- phase II cesium nitrate: DFT (r2SCAN) ΔH<sub>f</sub> -1.1 eV per atom [measured: formation enthalpy -118.11 kcal/mol (298 K)]
- orthorhombic bismuth niobate: HSEsol electronic dielectric constant 5.24
- AgAlTe2 (I-42d), on the r2SCAN+rVV10 structure: QSGW with the vertex computed band-gap energy 2.5 eV [measured: band gap 2.27 eV (chalcopyrite, 300 K)]
- L12 PtCu<sub>3</sub>: vdW-DF2 ΔH<sub>f</sub> -0.1 eV per atom [measured: formation enthalpy -43.2 kJ/mol]
- farringtonite (magnesium phosphate): PET-MAD (a learned potential that was trained on r²SCAN), at its own relaxed structure and not DFT's ΔH<sub>f</sub> -2.9 eV per atom [measured: formation enthalpy -3780 kJ/mol (powder, 298 K, tabulated thermochemical value)]
- L12 ZrRh3 (Pm-3m): PBE+D3 length of lattice vector a 3.914 angstrom [measured: a = 3.928 Å (Cu3Au-type, zirconium-rich limit of homogeneity range)]
- tetragonal triuranium silicide: HSEsol (remark: in its own antiferromagnetic order) magnetic moment 0.0 μB per atom
- orthorhombic perovskite strontium hafnate (Pnma): DFT (r2SCAN) length of lattice vector a 5.795 angstrom, b 8.162 angstrom, c lattice constant 5.767 angstrom [measured: a = 4.069 Å (perovskite, on the paper's own axes)]
- Cs2SO4 (Pnma): rVV10 volume 20 Å3/atom [measured: volume 20.00 Å³/atom (diffraction)]
- Rb<sub>2</sub>CuVS<sub>4</sub> (Fddd): revPBE+D3 computed minimum direct band gap 1.56 eV
- cadmium silicon phosphide chalcopyrite, on the r2SCAN structure: HISS computed minimum direct band gap 2.27 eV [measured: smallest direct gap 2.75 eV (chalcopyrite, 300 K, electroreflectance)]
- Ag2PdO2 (Immm): PBE+D3 ΔH<sub>f</sub> -0.2 eV per atom